DFT results

According to DFT-r2SCAN, cubic LiCuCr4Te8 in No. 216 has an E_f of -0.5 eV atom⁻¹.
According to DFT-r2SCAN, tetragonal MgGa2SiN4 in No. 121 has an aa component of the lattice thermal conductivity tensor at 300 K (BTE with r2SCAN force constants) of 88.98 W m⁻¹ K⁻¹, a b-axis lattice thermal conductivity at 300 K from the Boltzmann transport equation with r2SCAN of 88.98 W m⁻¹ K⁻¹, a c-axis phonon thermal conductivity κph at T = 300 K (Boltzmann transport equation, r²SCAN meta-GGA) of 80.96 W m⁻¹ K⁻¹, a Λ at κ_cum/κL = 0.5 (r2SCAN phonon BTE, 300 K) of 296.9 nm, a direction-averaged phonon thermal conductivity of the isotopically pure crystal at 300 K from the Boltzmann transport equation with r2SCAN of 92.22 W m⁻¹ K⁻¹ and a Γ_4ph/Γ_total of heat-carrying phonons at 300 K (r2SCAN, BTE) of 2.0 %.
According to DFT-HSE06, tetragonal NaCuTe in No. 129 has a net spin moment of 0.0 μB/atom.
According to DFT-PBEsol, cubic Sr2AlRhO6 in No. 225 (wavelength: 555, thickness: 200) has a plasma energy (minimum over polarisation directions) of 1.17 eV, a principal plasma energy ratio ħω_p,mid/ħω_p,max of 1, a spectral width of the transparent region above the lowest plasmon frequency of 0.23 eV, a reflectance (555 nm) of 11 %, a LSPR quality factor −ε′/ε″ (λ = 555 nm) of 0.00 and a L* value of 39.
At the DFT-HSE06 level, orthorhombic Ti2PoO6 in No. 62 shows a static dielectric constant of 77.
At the r²SCAN+rVV10 level, the (100) surface of BaAl2Sb4 in C2/m (remark: may be polar) shows a surface energy γ of 0.6 J m-2.
According to DFT-HSE06, Zn9Ga4Te11 in Pm has a calculated electronic band gap of 0.7 eV.
At the r²SCAN, quasi-harmonic to first order level, Mg6ZnBe5Si6O24 in P1 shows a r2SCAN-calculated average linear thermal expansivity at T = 300 K of 2.2 ppm/°C, a mode-averaged Grüneisen parameter at 300 K calculated with the r²SCAN functional of 0.38 and a r2SCAN thermal pressure coefficient at 300 K of 0.91 MPa/K.
At the HSE06 with spin-orbit coupling where it matters, over all directions level, InSbS3 in Pnma (carriers: electrons) shows an electron effective mass of 0.57 mₑ.
At the Boltzmann equation in PET-OMat, on a structure that the potential relaxed and DFT didn't level, tetragonal NiGaAlO4 in No. 91 (temperature: 300) shows an average phonon thermal conductivity at 300 K from Boltzmann transport with an ML potential of 30.42 W m⁻¹ K⁻¹, a lattice thermal conductivity (LTC) along the highest-LTC direction, MLFF-based BTE, 300 K of 31.32 W m⁻¹ K⁻¹, a lattice thermal conductivity along the least conductive direction at 300 K (BTE, machine-learned potential) of 29.97 W m⁻¹ K⁻¹, a lattice thermal conductivity anisotropy ratio κ_max/κ_min at 300 K (BTE, machine-learned potential) of 1.04, a direction-averaged LTC in the isotopically pure limit at 300 K (MLP-based phonon BTE) of 30.96 W m⁻¹ K⁻¹ and a mean frequency-normalised phonon linewidth at 300 K from MLIP-based Boltzmann transport of 0.82 %.
At the DFT-r2SCAN level, orthorhombic Ac2CuSbTe5 in No. 62 shows a net spin moment of 0.0 μB/atom.
According to DFT-r2SCAN, the (118) surface plane of tetragonal Sr2Pt7AlAs3 in No. 119 has a surface energy γ of 1.0 J m-2.
At the DFT-r2SCAN level, the (110) surface plane of monoclinic GeTeO5 in No. 15 shows a surface energy γ of 1.2 J m-2.
According to r²SCAN+rVV10, sulvanite Cu3VS4 in P-43m has an incompressibility of 50 GPa.
At the r²SCAN+rVV10 level, triclinic Mg2Hf2OHF13 in No. 1 shows a net spin moment of 0.0 μB/atom.
According to optB86b-vdW, tetragonal TiSiTe in No. 129 has an energy barrier for interlayer sliding of 11.49 meV/Å^2 and a sliding energy barrier (higher value if there are two interlayer gaps) of 11.49 meV/Å^2.
According to r²SCAN+rVV10 with the gap of HSE06, with independent particles, cubic ZnIr2Te4 in No. 227 has a k_film(365 nm) of 2.25 and an optical constant n of the film at a wavelength of 365 nm of 3.44.
Experiment gives TeO2 (alpha-TeO2 tetragonal, P41212) a highest zone-centre phonon of 784 cm⁻¹ (single crystal, polarized Raman). According to DFT-r2SCAN, tetragonal tellurium(IV) oxide in No. 113 has a position of the strongest Raman peak above 50 cm⁻¹ of 674 1/cm, a Raman scattering efficiency of the strongest peak above 50 cm⁻¹ of 810.1 10⁻⁹ per cm and steradian, a total Raman dS/dΩ (non-LO modes with ω > 50 cm⁻¹) of 1456.4 10⁻⁹ per cm and steradian, a fraction of the total integrated Raman intensity in the strongest peak of 56 % and a highest Γ-point phonon frequency without LO–TO splitting of 790 1/cm.
At the r²SCAN+U level, TiNbO4 in P-1 shows a highest magnetic moment on any atom of 0.66 μ_B, a μ0M of 0.00 T and a FM stabilisation energy against the most favourable competing order of -12.3 meV per magnetic atom.
At the r²SCAN+rVV10 level, monoclinic Te3Se in No. 12 shows a calculated electronic band gap of 0.0 eV.
Experiment gives ScGa2 (Imma) a volume of 18.06 Å³/atom (diffraction). According to DFT-r2SCAN, ScGa2 in Imma has a volume of 18 Å^3/atom.
At the optB86b-vdW level, rhombohedral Ba8O7 in No. 166 shows a volume of 23 Å^3/atom.
According to DFT-r2SCAN, monoclinic BiAsO in No. 11 has an E_f of -0.6 eV atom⁻¹.
At the DFT-r2SCAN level, monoclinic Cd3InGaAs2Se2S in No. 8 shows a mass density of 5.35 g cm⁻³ and a cohesion energy of 2.83 eV atom⁻¹.
At the DFT-r2SCAN level, tetragonal Mg4Ta3Au5 in No. 123 shows a volume of 18 Å^3/atom.
According to DFT-r2SCAN, tetragonal ReMn3Al5Si3 in No. 99 has a shear modulus μ of 135 GPa and a Young's modulus (Y) of 317 GPa.
According to Boltzmann equation in PET-MAD, on a structure that the potential relaxed and DFT didn't, orthorhombic Be7SiN6 in No. 25 (temperature: 300) has an average phonon thermal conductivity at 300 K from Boltzmann transport with an ML potential of 36.09 W m⁻¹ K⁻¹, a lattice thermal conductivity (LTC) along the highest-LTC direction, MLFF-based BTE, 300 K of 51.77 W m⁻¹ K⁻¹, a lattice thermal conductivity along the least conductive direction at 300 K (BTE, machine-learned potential) of 24.44 W m⁻¹ K⁻¹, a lattice thermal conductivity anisotropy ratio κ_max/κ_min at 300 K (BTE, machine-learned potential) of 2.12, a direction-averaged LTC in the isotopically pure limit at 300 K (MLP-based phonon BTE) of 36.25 W m⁻¹ K⁻¹ and a mean frequency-normalised phonon linewidth at 300 K from MLIP-based Boltzmann transport of 0.83 %.
At the Boltzmann equation in r²SCAN+rVV10 level, monoclinic SrSc2Se4 in No. 10 shows a relative coherence contribution to the lattice thermal conductivity at 300 K (dispersion-corrected r2SCAN) of 3.00 %, a r2SCAN Boltzmann-transport lattice thermal conductivity anisotropy (highest/lowest direction) at 300 K of 2.05, a smallest principal value of the lattice thermal conductivity tensor at 300 K from the Boltzmann transport equation with r²SCAN of 2.75 W m⁻¹ K⁻¹, a mean fractional phonon linewidth ⟨Γ/ω⟩ at T = 300 K from vdW-corrected r²SCAN of 1.5 % and a direction-averaged lattice contribution to the thermal conductivity at 300 K from Boltzmann transport theory at the r2SCAN level of 4.29 W m⁻¹ K⁻¹.
At the r²SCAN+U level, tetragonal LaNiO2 in No. 123 shows a highest magnetic moment on any atom of 1.07 μ_B, a μ0M of 0.00 T, an absolute spin polarisation at the Fermi level of 0.00 % and a FM stabilisation energy against the most favourable competing order of -50 meV per magnetic atom.
According to DFT-r2SCAN, tetragonal Mg2CdN2 in No. 139 has an E_f of -0.5 eV atom⁻¹.
At the r²SCAN+rVV10 level, the (021) surface plane of orthorhombic nitryl fluoride in No. 36 shows a surface energy γ of 0.2 J m-2.
According to DFT-r2SCAN, delta-hafnium(III) nitride has a spectral width of the transparent region above the lowest plasmon frequency of 0.15 eV, a photon-energy span of the hyperbolic band of 0.00 eV, a chroma C* of 6, a L* value of 97, a CIELAB a* of -1 and a CIELAB yellow-blue coordinate b* of 6.